DFT results

DFT (PBEsol) run on TiCdCu₂S₄ (1 0 0) in I-42m, 8.2-Å-thick slab finished: calculated smallest valence-to-conduction band gap at the same k-point = 0.766 eV
SevenNet-l3i5 (machine-learned potential) run on ZnCu in R-3m finished: atomic volume = 13.2 Å³/atom [experiment: ZnCu (Pm-3m): volume = 12.77 Å³/atom (diffraction)]
DFT (PBEsol) run on PtAu in P4/mmm, (101) surface, 9.1 Å film finished: D(E) averaged from about 0.2 eV below to about 0.2 eV above E_F = 0.957 states/eV per atom
HSEsol run on ZnCa₃O₄ in P-43m finished: calculated energy gap = 3.81 eV
PBE+D3(BJ) run on InGa2N3 in Cm, (010) surface, 15.0 Å film finished: electron affinity χ = 4.35 eV
rVV10 run on TaSe2 in P63/mmc, sheet, 4 layers finished: E_vac − E_F = 5.52 eV [experiment: TaSe2 (P63/mmc): work function = 5.5 eV (film, 4 layers, in-situ ultraviolet photoemission)]
DFT (PBEsol) run on ordered Sn₁.₅Ge₁.₅N₄ in R-3m, neutral missing Ge atom (6-fold site), vs. pure elements, 28 atoms/cell (remark: doubtful) finished: formation energy = 7.26 eV
DFT (PBE) run on stishovite (SiO₂), Al substituting for Si, substituted fraction x = 1/8 finished: lattice constant a = 4.256 Å, lattice parameter c = 2.711 Å, average nearest-neighbor distance at the 6-coordinate dopant site = 1.873 Å, change in average atomic volume = 1.727 %
r2SCAN meta-GGA run on WVSi₄ (0 1 0) in Cmmm, 7.8-Å-thick slab finished: E_vac − E_F = 4.41 eV
r2SCAN meta-GGA run on NiRu in P4/mmm, (110) surface, 7.2 Å film (remark: doubtful: it includes the strain energy of another functional's geometry) finished: E_surf = 2.84 J m⁻²
DFT (PBEsol) run on InGaAsSb in R3m, (11-20) surface, 6.5 Å film (remark: doubtful: the gap is so narrow that the bands may be crossed or inverted) finished: calculated smallest valence-to-conduction band gap at the same k-point = 0.318 eV
DFT (PBEsol) run on Co₂CaAs₂ in I4/mmm finished: net magnetization = 0.24 μ_B/atom